Calculated properties

| compound | space group | system | functional | remark | V/N [Å³/atom] | experiment |
|---|---|---|---|---|---|---|
| SnAu<sub>4</sub>Sb | C2/m, #12 | - | HSE06 hybrid DFT | - | 21 | - |
| Al<sub>3</sub>Zn<sub>2</sub>Mg | Cmmm, #65 | - | DFT (PBEsol) | - | 16 | - |
| Sn<sub>5</sub>Si<sub>3</sub> | Cm, #8 | - | PET-OMAD-S (machine-learned potential) | - | 29 | - |
| Ga5Sb3Te3 | Pmm2 | - | r2SCAN meta-GGA | - | 31 | - |
| Ta3In | P4/mmm | +0.8% uniaxial strain along [001] | DFT (PBEsol) | - | 18 | - |
| Ga<sub>3</sub>InPAs<sub>3</sub> | Pmm2, #25 | - | DFT-LDA | - | 23 | - |
| AlAg<sub>2</sub> | Cmcm, #63 | - | SevenNet-l3i5 (machine-learned potential) | - | 17 | - |
| Ni<sub>3</sub>ZrSi<sub>2</sub> | P6/mmm, #191 | - | HSE06 hybrid DFT | doubtful | 13 | - |
| vacancy-ordered double perovskite RuCs<sub>2</sub>Br<sub>6</sub> | - | - | r2SCAN meta-GGA | - | 35 | - |
| Al2B2AsBi3 | C2 | - | DFT (PBEsol) | - | 23 | - |
| MgO | P3m1, #156 | - | r2SCAN meta-GGA | - | 12 | MgO (Fm-3m): volume = 9.34 Å³/atom (diffraction) |
| FeAsS<sub>4</sub> | C2/m, #12 | - | rVV10 | not the ground state | 19 | - |
| chalcopyrite ZnGeAs2 | I-42d | - | DFT-LDA | - | 22 | volume = 22.40 Å³/atom (diffraction) |
| Cs2K2ZnSb2 | R-3m | - | DFT-LDA | - | 43 | - |
| ZnCuAg4 | C2/m | - | r2SCAN meta-GGA | - | 16 | - |
| KRbLaYTe4 | P2/m | +1.6% biaxial strain in the (001) plane | r2SCAN meta-GGA | - | 39 | - |
| Rh<sub>3</sub>Hf<sub>2</sub>Y | P4/mmm, #123 | - | r²SCAN+SOC | - | 18 | - |
| Bi<sub>2</sub>STeF<sub>2</sub> | P3m1, #156 | - | r²SCAN+D3(BJ) | - | 24 | - |
| ThCs<sub>2</sub>Br<sub>5</sub>I | I4mm, #107 | - | MACE-MPA-0 (machine-learned potential) | - | 45 | - |
| HgSn<sub>2</sub>Pb<sub>2</sub>S<sub>5</sub> | Cm, #8 | -0.75% isotropic strain within the (010) plane | MACE-MPA-0 (machine-learned potential) | - | 26 | - |
| Ni<sub>4</sub>Sr<sub>3</sub>BaSi<sub>4</sub> | I4mm, #107 | at 1 GPa | r²SCAN+SOC | - | 24 | - |
| Al<sub>3</sub>GaP<sub>3</sub>Sb | Pmm2, #25 | - | r2SCAN meta-GGA | - | 22 | - |
| CdSiN<sub>2</sub> | I-42d, #122 | -1.2% isotropic strain within the (001) plane | HSE06 hybrid DFT | - | 12 | - |
| Mo2SiC | Imm2 | - | HSE06 hybrid DFT | - | 12 | - |